Simulation summary

Within r2SCAN+D4, Cd3 I1 Sb1 Se4 (space group P63mc, no. 186) is found to have a mass density of 5.53 g/cm3.
Within DFT (r2SCAN), O-Ti2NbAl is found to have a net magnetic moment μ of 0.00 Bohr magnetons per atom.
Within DFT (r2SCAN), CaAl3GeS5 (space group P-3m1) is found to have a formation energy per atom of -1.27 eV per atom.
Within r2SCAN+rVV10, Br6 Ni1 Rb2 (space group P2/m, no. 10) is found to have a net magnetic moment μ of 0.00 Bohr magnetons per atom.
Within DFT (r2SCAN), TaBS4 (space group I41/a) is found to have a calculated Eg of 0.15 eV.
Within DFT (PBE), Co2NiPdN (space group P4/mmm) is found to have a maximum on-site magnetic moment of 1.53 μB, a magnetic polarization J of 0.88 T, a magnitude of the spin polarisation P at the Fermi energy of 76 % and a FM stabilisation energy against the most favourable competing order of 40 meV per magnetic atom.
Within a learned potential, on a structure that the potential relaxed and DFT didn't, F5 K1 O1 W1 (space group I4mm, no. 107) is found to have a MLIP-relaxed volume (no DFT relaxation) of 22.53 Å³ per atom, a MLFF formation energy E_form of the MLFF-optimised structure without DFT re-optimisation of -2.787 eV per atom and a ML-potential decomposition energy (negative if stable, structure relaxed by the potential and not by DFT) of 12 meV atom⁻¹.
Ba3Sc2O5Cl2 (space group I4/mmm) was studied in optB86b-vdW, where its cell volume per atom equals 18.0 Å³ per atom.
Cr3 O4 Sr1 (space group Pm-3n, no. 223) was studied in r2SCAN+U, where its net magnetic moment μ equals 0.00 Bohr magnetons per atom.
F6 Ni1 Pt1 (space group P-31c, no. 163) was studied in DFT (PBE), where its mass density equals 6.22 g/cm3, its signed distance to the hull of all other phases (positive above) equals 16 meV atom⁻¹ and its energy of cohesion equals 3.64 eV per atom. Measurements on F6 Ni1 Pt1 (LiSbF6 type, R-3) find a density of 6.35 g/cm³ (powder).
Within r2SCAN+rVV10 fit to orders, Monte Carlo, F1 Mn1 O1 (space group P41212, no. 92) (transition: Néel) is found to have a Néel point from a spin-model fit to magnetic orders of 42 K.
Within DFT (r2SCAN), Ag1 O3 Ti1 (space group Im-3, no. 204) is found to have a maximum on-site magnetic moment of 0.24 μB, a magnetic polarization J of 0.00 T, a magnitude of the spin polarisation P at the Fermi energy of 0.0 % and a FM stabilisation energy against the most favourable competing order of -3 meV per magnetic atom.
K2NaScAs2 (space group Ibam) was studied in HSEsol, where its net magnetic moment μ equals 0.00 Bohr magnetons per atom.
LiCrV6O8 (space group C2/m) was studied in r2SCAN+U, where its mass density equals 5.29 g/cm3 and its signed distance to the hull of all other phases (positive above) equals 65 meV atom⁻¹.
H7 K2 Y2 (space group R-3m, no. 166) was studied in DFT (PBE), where its formation energy per atom equals -0.41 eV per atom.
Within r2SCAN+rVV10, Bi1 Na1 O2 (space group Fdd2, no. 43) is found to have a formation energy per atom of -1.48 eV per atom.
Within DFT (r2SCAN), BaReF6 (space group R-3) is found to have a calculated minimum vertical gap between the valence and conduction bands of 2.72 eV.
Within r2SCAN+U, LiFeO2 (space group P-421m) is found to have a cell volume per atom of 9.0 Å³ per atom.
Within hybrid DFT (HSE06), chalcopyrite BeCN2 is found to have a calculated Eg of 5.18 eV.
Within DFT (r2SCAN), Mg2Rh3Pt (space group P4/mmm) is found to have a net magnetic moment μ of 0.00 Bohr magnetons per atom.
As1 Cd1 K1 (space group P63/mmc, no. 194) was studied in DFT (r2SCAN), where its r2SCAN-calculated ε_inf equals 11.59.
Within PBEsol+DMFT at 600 K, paramagnetic, paraelectric hexagonal YMnO3 is found to have a largest DMFT instantaneous local moment m_inst along the spin quantisation axis of 4.00 μB, a largest screened local moment along one axis from paramagnetic DMFT of 3.9 μB and a paramagnetic bandgap Eg calculated with DMFT of 1.3 eV. Experimentally, YMnO3 (P63cm) has an optical gap of 1.35 eV (powder, absorption edge).
Within hybrid DFT (HSE06), Ag1 Ba2 O8 P2 (space group C2/m, no. 12) is found to have a formation energy per atom of -2.48 eV per atom.
Within PBEsol+DMFT at 600 K with U = 7.8 eV and a fixed double counting, Ni9Sn (space group Cmmm) (u: 7.8, double counting: fixed, kelvin: 600) is found to have a proportion of states on the magnetic ions at the poorer edge of the DMFT band gap, defined as 0 if the gap is absent or set by a broad band of 0.0 %.
Mg2NiMn3O8 (space group P-1) was studied in DFT (r2SCAN), where its cell volume per atom equals 10.4 Å³ per atom.
Within r2SCAN+U+rVV10, Br6 Mn1 Mo1 (space group R3, no. 146) is found to have a maximum on-site magnetic moment of 4.31 μB, a magnetic polarization J of 0.37 T and a FM stabilisation energy against the most favourable competing order of 4 meV per magnetic atom.
Cd1 Cs1 K1 O2 (space group P21/c, no. 14) was studied in DFT (r2SCAN), where its r2SCAN-calculated ε_inf equals 3.59.
Within DFT (r2SCAN), GdCr2Si2 (space group I4/mmm) is found to have a maximum on-site magnetic moment of 7.08 μB, a magnetic polarization J of 0.96 T, a magnitude of the spin polarisation P at the Fermi energy of 25 % and a FM stabilisation energy against the most favourable competing order of -229.3 meV per magnetic atom.
Within r2SCAN+rVV10, Tl2MnCr2O6 (space group P21/c) is found to have a cell volume per atom of 13.1 Å³ per atom.
Cs1 Mg1 Sc1 Se2 Te1 (space group Cmcm, no. 63) was studied in r2SCAN+rVV10, where its cell volume per atom equals 31.7 Å³ per atom.
Within DFT (r2SCAN), Al1 Eu2 O6 Ta1 (space group R-3, no. 148) is found to have a calculated Eg of 0.39 eV.
Within DFT (r2SCAN), Au1 Cl2 Rb1 (space group Pa-3, no. 205) is found to have an incompressibility of 10 GPa.